As measured, AgAlTe2 (I-42d) has a volume of 29.31 Å³/atom (diffraction). We ran DFT (PBEsol) on AgAlTe2 [No. 31] and found that its volume is 30.1 Å³ per atom.

When Cs3RbF8 [No. 71] is calculated with BEEF-vdW (remark: doubtful: it includes the strain energy of another functional's geometry), the energy of mixing ΔE_mix (reference states: CsF2 and RbF2, both in space group I4/mmm) is 3.781 meV atom⁻¹.

We ran r2SCAN+SOC on the (101) surface of TaNb2W3 [P4/mmm] (12.2 Å film) and found that its E_surf is 3.40 J/m².

We ran r2SCAN+SOC on vanadium incorporated on the Hf sublattice (4-fold site) in Hf2Ti6C5 [No. 8] (1 in 4) (remark: doubtful: it includes the strain energy of another functional's geometry) and found that its substitution energy is 0.45 eV.

We ran DFT (PBEsol) on a neutral Y interstitial in Y2ZnAl [Amm2] (24-atom cell) and found that its N(E) within ~0.4 eV of EF is 0.877 states/eV per atom.

We ran hybrid DFT (HSE06) on Ta2TiO6 [No. 136] and found that its computed bandgap is 0.00 eV.

When Si incorporated on the C sublattice (SiC) in Y2CBr2 [No. 166] (1 in 7) is calculated with PET-OMat-S+D3(BJ) (machine-learned potential), the substitution energy is 0.44 eV.

When a neutral Se monovacancy (VSe) (site 3 of 4) in a sheet of Nb3ReSe8 (36-atom cell) is calculated with hybrid DFT (HSE06), the N(E) within ~0.4 eV of EF is 0.130 states/eV per atom, the total spin magnetic moment of the cell is 0.000 Bohr magnetons and the maximum spin magnetic moment on a single atom is 0.416 Bohr magnetons.

When the (010) facet of HfZrO4 [No. 7] (15.1 Å film) is calculated with DFT (PBEsol), the E_surf is 1.90 J/m².

When Ru2RhCo3 [No. 156] is calculated with DFT (r2SCAN), the stiffness matrix element C13 is 162.1 GPa, the stiffness matrix element C33 is 443.4 GPa, the stiffness matrix element C44 is 97.07 GPa, the maximum spin magnetic moment on a single atom is 2.024 Bohr magnetons, the Poisson's ratio (Voigt–Reuss–Hill average) is 0.307 and the polycrystalline longitudinal sound velocity is 6.132 km s⁻¹.

We ran DFT (r2SCAN) on Ta incorporated on the Zr sublattice (TaZr) in Rb2Ag2ZrS2Se2 [No. 5] (1 in 4) and found that its a-axis lattice constant is 6.168 Å, its b lattice parameter is 13.85 Å, its lattice parameter c is 6.110 Å, its average bond length at the dopant site (4 nearest neighbors) is 2.399 Å and its relative variation of the volume per atom is -0.459 %.

We ran TASK on As substituting for P (site 1 of 2) in Cu3P2O8 [R3] (1 in 4) (remark: not the ground state) and found that its total spin magnetic moment of the cell is 5.993 Bohr magnetons and its maximum spin magnetic moment on a single atom is 0.679 Bohr magnetons.

We ran PBEsol+D3(BJ) on trigonal K2SiH6 and found that its harmonic average of the effective mass of holes over crystal directions is 0.914 mₑ.

When CuPSe [No. 62] is calculated with DFT (r2SCAN), the volume is 19.3 Å³ per atom.

When HfZrSn2Se8 [No. 164] is calculated with HSE06+D3(BJ), the computed max. energy gap near EF is 1.037 eV and the computed energy gap between occupied and unoccupied states is 1.037 eV.

We ran DFT (r2SCAN) on the (311) facet of MoO2 [No. 225] (8.9 Å film) and found that its ionization potential is 4.89 eV.

When a neutral O monovacancy (VO) (4-fold site) in tetragonal perovskite SrNbO3 [No. 140] (40-atom cell) is calculated with hybrid DFT (HSE06), the N(E) within ~0.4 eV of EF is 0.228 states/eV per atom.

When Ge substituting for C (site 2 of 3) in Zr4Ta2C5 [C2/m] (1 in 15) is calculated with MACE-MPA-0 (machine-learned potential), the substitution energy is 2.96 eV.

When LaY2Fe9 [No. 166] is calculated with DFT (PBEsol), the N(E) within ~0.4 eV of EF is 1.079 states/eV per atom, the degree of spin polarisation around EF is -19.84 % and the maximum spin magnetic moment on a single atom is 2.225 Bohr magnetons.

We ran hybrid DFT (HSE06) on a neutral Si monovacancy (VSi) in Ru5Si3 [No. 193] (32-atom cell) and found that its N(E) within ~0.4 eV of EF is 0.472 states/eV per atom.

We ran SevenNet-0 (machine-learned potential) on the (100) facet of ScNiSi3 [No. 65] (3.8 Å film) and found that its E_surf is 1.14 J/m².

When Ba5Ag3 [No. 193] is calculated with DFT (PBEsol), the N(E) within ~0.4 eV of EF is 0.961 states/eV per atom.

When the (110) facet of GaAlGe [No. 216] (6.6 Å film) is calculated with MACE-MPA-0 (machine-learned potential), the E_surf is 0.51 J/m².

We ran MS-B86bl on the (101) surface of HfCuGe2 [P4/nmm] (10.4 Å film) and found that its work function φ is 4.72 eV.